We ran DFT (PBEsol) on LuFe₂CoC in No. 123 and found that its energy of formation is -0.2 eV per atom.
When Cs2AgSiBr5Cl in I4mm is calculated with PET-OMAD-S (machine-learned potential), the volume is 29 Å³ per atom.
When Ba₂PdSe in No. 166 is calculated with r²SCAN+rVV10, the mean electron mass is 0.31 electron masses.
We ran hybrid DFT (HSE06) on SrGe₃Te₄ in No. 6 (fixed BaGe₃Te₄ cell) and found that its calculated band gap is 0.9 eV.
We ran DFT (r2SCAN) on rock-salt HfN in Fm-3m and found that its elastic constant C44 is 124.2 GPa, its Poisson's ratio (Hill average) is 0.257, its longitudinal speed of sound in a polycrystal is 6.039 km/s, its transverse speed of sound in a polycrystal is 3.455 km/s and its elastic Debye temperature is 505.1 K. In the lab, it shows a C44 of 150 GPa (295 K, neutron scattering), a Poisson's ratio of 0.25 (cubic) and a Debye temperature of 291 K (NaCl type, 298 K, diffraction, X-ray Debye-Waller factors).
When Cs₃VO₂S₂ in No. 44 is calculated with DFT (r2SCAN), the volume is 32 Å³ per atom.
When Rb2PbHfSe4 in P2/m is calculated with SCAN+rVV10, the volume is 30 Å³ per atom.
When MgSc₂N in No. 194 ((0001) in-plane biaxial strain of -1.5%) is calculated with MACE-MPA-0 (machine-learned potential), the energy relative to the unstrained cell is 5.041 meV/atom and the mean in-plane stress, positive in tension is -3.049 GPa.
We ran rev-vdW-DF2 on Ga₂BN₂Sb in No. 156 and found that its density of states within about 0.4 eV of the Fermi level is 0.116 states/eV per atom.
When FeAg₂CuO₄ in No. 10 is calculated with hybrid DFT (HSE06) (remark: doubtful), the largest spin moment on one atom is 2.039 μB.
When FeCo₂PtN in No. 123 ((001) in-plane biaxial strain of +2%) is calculated with DFT (PBEsol), the net moment is 1.2 μB per atom.
When TiTaCo₄Pt₂ in No. 25 is calculated with PET-OMat-S (machine-learned potential), the energy of formation is -0.4 eV per atom.